Simulation summary

Fe2Co2Ga in R-3m by PET-OMat-S (machine-learned potential) => mean atomic volume 11.8 Å³/atom
CsKCdPb in Ama2 by B1WC => calculated lowest direct bandgap 1.125 eV
C14H16N2O6 in P-1 by r²SCAN+D3(BJ) => longest H–X distance (X = first-shell neighbor) 1.100 Å
Ca2IrInO6 in C2/m by DFT (PBEsol) => mean atomic volume 12.4 Å³/atom
ScHfP2 in R-3m by MACE-MPA-0 (machine-learned potential) => lowest zone-center optical phonon frequency (negative if imaginary) 136.1 cm-1
potassium cyanide (KCN) in Cc, at 0.5 GPa by r2SCAN meta-GGA => onset of the high-absorption region (α ≥ 10/μm) 6.754 eV, reflectance (589 nm) 4.389 %, refractive index n (λ = 589 nm) 1.530, absorption index k at 589 nm 0.000, refractive index n (λ = 193 nm) 1.916, absorption index k at 193 nm 0.068; vs observed: KCN (cubic, Fm-3m) at ambient pressure: refractive index 1.41 (at 589 nm)
SrZrN2 in R-3m by DFT (PBEsol) => lowest zone-center optical phonon frequency (negative if imaginary) 101.7 cm-1
InAuSb in F-43m, on the lattice of InNiSb by DFT (PBEsol) => calculated Eg 0.00 eV
C4H9NO3 in P212121 by MACE-MPA-0+D3(BJ) (machine-learned potential) => enthalpy of formation -0.69 eV per atom; vs observed: formation enthalpy -776.3 kJ/mol, or -0.4733 eV/atom
cubic potassium hexabromotellurate in Fm-3m, -3% uniaxial strain along [001] by MGGAC => calculated lowest direct bandgap 2.756 eV
Cu2CdO4 in I41/a, -1.5% biaxial strain in the (001) plane by MACE-MPA-0 (machine-learned potential) => mean atomic volume 11.0 Å³/atom
Ba2Sr2SnS5 in P1, P1 order with 44% unlike pairs by r2SCAN meta-GGA (remark: doubtful: it includes the strain energy of another functional's geometry) => enthalpy of formation -2.02 eV per atom
ordered Cs0.5Rb1.5PdH4 in P-4, at 2 GPa by SCAN => mean atomic volume 19.3 Å³/atom
CoIn in C2/m by DFT (PBEsol) => average DOS within approximately ±0.2 eV of the Fermi level 1.068 states/eV per atom, near-EF spin polarization -57.80 %, maximum atom-resolved spin moment 1.098 μ_B
HfFeMg4 in F-43m by mBEEF (remark: not the ground state) => net magnetization 0.10 Bohr magnetons per atom
Ni3In4Sn in P4mm by optB88-vdW => calculated Eg 0.00 eV
Ni2CoSn in F-43m by DFT (PBEsol) (remark: doubtful) => average DOS within approximately ±0.2 eV of the Fermi level 1.458 states/eV per atom, maximum atom-resolved spin moment 0.750 μ_B
Hf2NbC2N in Imm2 by r2SCAN meta-GGA => enthalpy of formation -1.27 eV per atom
CrSCl in Pmmn by PBEsol+DMFT => highest long-lived on-site d-electron moment in the paramagnetic (PM) phase 3.119 μ_B, maximum short-time (τ = 0) d-shell moment 3.317 μ_B
MnZnGa4O8 in F-43m, +2% biaxial strain in the (111) plane by r2SCAN meta-GGA (remark: doubtful) => hole effective mass (harmonic mean over directions) 2.028 m_e
ordered Cd0.8Zn0.2Se0.2Te0.8 in R3m by mBEEF (remark: doubtful: it includes the strain energy of another functional's geometry) => enthalpy of formation -0.55 eV per atom
ordered PbS0.25Se0.5Te0.25 in R3m by HSE06 hybrid DFT => calculated Eg 0.87 eV
AuCu2AsSe4 in P-42m by MS-B86bl => calculated Eg 0.00 eV
Hf3Pd2In3 in P-62m by HSE03 => average DOS within approximately ±0.2 eV of the Fermi level 0.467 states/eV per atom